| Crystal | Symmetry | System | Method | Remark | Result | measured |
|---|---|---|---|---|---|---|
| tetragonal Ru₂LaSi₂ (001) surface | I4/mmm | - | DFT (r2SCAN) | - | surface formation energy 1.36 J/m^2 | - |
| Nb-doped MoS₂ (10^19 cm⁻³) grown at 900 °C with an anion share of 0.1 | - | - | Our DFT code (r2SCAN) | an upper limit | log10 of the compensating charge concentration in cm⁻³ 12 | - |
| monoclinic GaNiCoGe | P2₁ | - | DFT (r2SCAN) | the magnetic order is undecided | largest atomic magnetic moment 0.39 Bohr magnetons; magnetization 0.00 T; absolute value of the spin polarization at E_F 0.0 %; min(E_non-FM) − E_FM -3 meV per magnetic atom | - |
| tetragonal Pd₃Hf₄Ca (001) surface | P4/mmm | - | DFT (r2SCAN) | - | surface formation energy 0.93 J/m^2 | - |
| tetragonal ZrLaGe | I4/mmm | - | r2SCAN+rVV10 | - | average volume per atom 25.7 A^3/atom | - |
| tetragonal NiLaGe | P4/nmm | - | DFT (r2SCAN) | - | density 7.14 g/cc; energy relative to competing phases 51 meV per atom; cohesive energy E_c 4.87 eV per atom; DOS at the Fermi level 0.76 per eV per atom | - |
| hexagonal tungsten dioxide | P6₃/mmc | - | DFT (r2SCAN) | - | density 9.99 g/cc; cohesive energy E_c 6.61 eV per atom | WO2 (P21/c): density = 10.8 g/cm³, cohesive energy = 6.71 eV per atom (heats of formation) |
| orthorhombic Pt₂CsGe₂ | Fmmm | - | DFT-PBE | - | density 8.14 g/cc; cohesive energy E_c 4.32 eV per atom; DOS at the Fermi level 0.24 per eV per atom | - |
| BaZnBr4 | Pnna | - | r2SCAN+rVV10 | - | average volume per atom 32.4 A^3/atom | - |
| tetragonal Co₂Pr₂B₂Cl | P4̄m2 | - | DFT (r2SCAN) | 4f moments left out | total magnetic moment per atom 0.00 μB per atom | - |
| trigonal TiNa₂TeO₆ | P3̄1c | - | DFT (r2SCAN) | - | total magnetic moment per atom 0.00 μB per atom | - |
| La4NiN | Cmcm | - | DFT (r2SCAN) | - | total magnetic moment per atom 0.05 μB per atom | - |
| hexagonal uranium dialuminide | P6₃/mmc | - | DFT (r2SCAN) | - | density 8.28 g/cc; cohesive energy E_c 4.49 eV per atom; DOS at the Fermi level 0.565 per eV per atom | UAl2 (Fd-3m): density = 8.26 g/cm³ |
| baddeleyite-type niobium oxynitride (100) surface | P2₁/c | - | DFT (r2SCAN) | - | IP 7.03 eV | - |
| tetragonal VBa₂KO₅ | I4/mcm | - | DFT (r2SCAN) | - | total magnetic moment per atom 0.00 μB per atom | - |
| GaP, doped with 10^17.5 cm⁻³ Zn and 10^17.3 cm⁻³ S, grown at 1000 °C with anion share 0 | - | - | VASP (PBEsol) | - | log10 p (cm^-3) 17.01; acceptor ionization energy 0.0404 eV; log10 of the compensating charge concentration in cm⁻³ 17.3; supersaturation expressed as a chemical potential difference -0.766 eV | - |
| negatively charged NV center in cubic SiC strained by (+2%, +2%, −1%) | - | - | Our DFT code (PBE) | - | zero-phonon line 0.8952 eV; Huang-Rhys factor S 0.892; radiative lifetime 119 ns | - |
| tetragonal Cu₂ThSi₂ | I4/mmm | - | DFT (r2SCAN) | - | formation enthalpy -0.60 eV per atom | - |
| tetragonal Bi₂RbF₇ | P4̄2₁m | non-spin-polarized | DFT (r2SCAN) | - | average volume per atom 17.6 A^3/atom | - |
| orthorhombic BePtSi (201) surface | Pnma | - | DFT (r2SCAN) | - | work function Φ 4.56 eV | - |
| Tl-doped GeSi (25% Si, [Tl] = 10^19.45 cm⁻³) grown at 900 °C | - | - | VASP (PBEsol with hybrid band edges) | in holes, at the solubility limit | log10 of the doping limit per cubic centimeter 15.99 | - |
| trigonal cesium antimony bromide | P3̄m1 | - | hybrid DFT (HSE06) | - | calculated E_g 2.38 eV | optical gap = 2.3 eV (powder) |
| trigonal Ga₃Pt₂ | P3̄m1 | - | DFT (r2SCAN) | - | formation enthalpy -0.64 eV per atom | - |
| {Ca11Lu1}[Sc7Mg1](Si12)O48:Ce | - | - | ΔSCF with PBEsol | - | emission photon energy 2.421 eV | - |
| monoclinic HgPb₂O₂I₂ | C2/m | - | hybrid DFT (HSE06) | - | calculated E_g 2.64 eV | - |
| inverse perovskite InCe₃N | - | - | DFT-PBE | - | total magnetic moment per atom 0.48 μB per atom | - |
| hexagonal BiLaLi | P6₃/mmc | - | r2SCAN+rVV10 | - | density 7.28 g/cc; energy relative to competing phases -5 meV per atom; cohesive energy E_c 3.70 eV per atom; DOS at the Fermi level 0.51 per eV per atom | - |
| α-UO3 | P-3m1 | - | DFT (r2SCAN) | - | average volume per atom 12.8 A^3/atom | UO3 (Pm-3m): volume = 17.82 Å³/atom (diffraction) |
| RaCu2S2 | C2/m | - | hybrid DFT (HSE06) | - | calculated smallest valence-to-conduction band separation at the same k-point 1.76 eV | - |
| trigonal La₂PbF₂ | P3̄m1 | - | DFT (r2SCAN) | - | density 6.94 g/cc; energy relative to competing phases 182 meV per atom; cohesive energy E_c 5.11 eV per atom | - |
| tetragonal ZnIr₂B₂ | I4/mmm | - | DFT-PBE | - | average volume per atom 11.3 A^3/atom | volume = 11.08 Å³/atom (diffraction) |
| wakefieldite (yttrium orthovanadate) | - | - | r2SCAN+rVV10 | - | formation enthalpy -3.33 eV per atom | - |